Simulation summary

Within PBE, InGaSnO5 (space group P2/m, No. 10) (-3% equibiaxial strain in (001)) is found to have a lattice constant a of 10.73 Å, a unit cell dimension b of 3.161 Å, a c lattice constant of 12.35 Å, a density ρ of 6.133 g/cm³, a mean distance to the closest neighbouring atom of 1.957 Å and a distance from tin to the closest atom in its first coordination shell of 1.999 Å.
Within PBE+U, CsBaVF7 (space group Cmcm, No. 63) is found to have a total magnetic moment per atom of 0.10 μ_B/atom.
Within r2SCAN, Cd2Zn2S3Se (space group P3m1) is found to have a θ_D from elastic constants of 255.2 K.
Measurements on ZrSiO4 (I41/amd) find a volume of 10.86 Å³/atom (diffraction). ZrSiO4 (space group P21212, No. 18) was studied in PBE, where its volume equals 10.3 Å³/atom.
NbReS2Se2 (space group P-6m2, No. 187) was studied in PBEsol (remark: doubtful: it includes the strain energy of another functional's geometry), where its ΔE_f equals -0.60 eV/atom.
Within PBEsol, CaMg2As2 (space group P-3m1, No. 164) (+0.8% equibiaxial strain in (0001)) is found to have a strain-induced change in total energy of 1.097 meV atom⁻¹ and an average of the two in-plane principal stresses (tension taken as positive) of 0.977 GPa.
thortveitite-type Sc2Si2O7 was studied in r2SCAN, where its CBM effective mass equals 1.96 m_0.
Measurements on Ga2AlN3 (alloy, P63mc) find a band gap of 4.09 eV (film, photoluminescence peak). Within PBEsol, Ga2AlN3 (space group P3m1, No. 156) (pressure: 3 GPa) is found to have a calculated minimum vertical band gap of 2.436 eV.